Ca3Cu2Zn2P4 (P-3m1): calculated and measured properties

### Lattice constant c
| source | value | notes |
|---|---|---|
| experiment | 14.604 Å | diffraction |
| DFT-PBEsol | 14.53 Å | calculated |
| DFT (r2SCAN) | 14.68 Å | calculated |

### Lattice constant a
| source | value | notes |
|---|---|---|
| experiment | 4.034 Å | diffraction |
| DFT (r2SCAN) | 4.014 Å | calculated |
| DFT-PBEsol | 3.993 Å | calculated |

### Volume
| source | value | notes |
|---|---|---|
| experiment | 18.71 Å³/atom | diffraction |
| r2SCAN+rVV10 | 18.41 Å³/atom | calculated |
| DFT-PBEsol | 18.11 Å³/atom | calculated |
| PET-MAD-S 1.6 (machine-learned potential) | 18.64 Å³/atom | calculated |
| WC | 18.31 Å³/atom | calculated |
| PET-OMat-S (machine-learned potential) | 18.92 Å³/atom | calculated |
| DFT-PBE | 18.94 Å³/atom | calculated |
| vdW-DF2 | 20.39 Å³/atom | calculated |
| DFT (r2SCAN) | 18.62 Å³/atom | calculated |
| hybrid DFT (HSE06) | 18.9 Å³/atom | calculated |
| HISS | 18.78 Å³/atom | calculated |
| PET-OMAD-S (machine-learned potential) | 18.12 Å³/atom | calculated |
| MN15 | 18.79 Å³/atom | calculated |
| r2SCAN0 | 18.73 Å³/atom | calculated |
| BEEF-vdW | 19.25 Å³/atom | calculated |